Calculated properties

## MgPdGa6 [P4/mmm, #123]
MACE-MPA-0 (machine-learned potential) results
volume: 19.0 Å³/atom

## In2PAs [P-4m2, #115], +2.4% biaxial strain in the (001) plane
PET-MAD-S 1.6+D3(BJ) (machine-learned potential) results
volume: 27.1 Å³/atom

## orthorhombic tridymite (SiO2) [C2221, #20], +2.4% biaxial strain in the (001) plane
PET-MAD-S 1.6 (machine-learned potential) results
volume: 15.6 Å³/atom
experiment: unstrained SiO2 (C2221): volume = 15.08 Å³/atom (diffraction)

## Cs2SiSe4 [C2/m, #12]
PBE results
volume: 38.6 Å³/atom
experiment: volume = 35.12 Å³/atom (298 K, diffraction)

## SnSi3C2Ge2 [Pmm2, #25], +1.5% uniaxial strain along [010]
PBE results
volume: 17.3 Å³/atom

## NaCl-type GaN
CHGNet 0.3.0 (machine-learned potential) results
volume: 9.8 Å³/atom
experiment: GaN (P63mc): volume = 11.52 Å³/atom (diffraction)

## rutile GeO2
PBEsol results
volume: 9.5 Å³/atom
experiment: volume = 9.26 Å³/atom (diffraction)

## Sc3AuN [Pm-3m, #221]
PET-OMat-S (machine-learned potential) results
volume: 17.1 Å³/atom

## In2BAlAs4 [P3m1, #156]
PBEsol results
volume: 23.1 Å³/atom

## PtMn [P4/mmm], +0.5% biaxial strain in the (110) plane
PBEsol results
remark: not the ground state
volume: 14.5 Å³/atom
experiment: unstrained PtMn (P4/mmm): volume = 14.66 Å³/atom (diffraction)

## RuCo2Al [Fm-3m, #225]
r²SCAN results
volume: 12.4 Å³/atom

## AlCu [R-3m, #166]
PBE results
volume: 14.0 Å³/atom
experiment: AlCu (C2/m): volume = 14.03 Å³/atom (diffraction)

## CoCu2Al [Immm, #71], -0.75% biaxial strain in the (001) plane
EAM (force field) results
volume: 12.7 Å³/atom

## Al4PAs2Sb [R3m, #160], +1% uniaxial strain along [0001]
PBEsol results
volume: 23.9 Å³/atom

## ZB InP
vdW-DF2 results
volume: 29.0 Å³/atom
experiment: volume = 25.41 Å³/atom (diffraction)

## MgCd3Zn2Te6 [P3m1, #156], -2% biaxial strain in the (0001) plane
SevenNet-l3i5+D3(BJ) (machine-learned potential) results
volume: 31.5 Å³/atom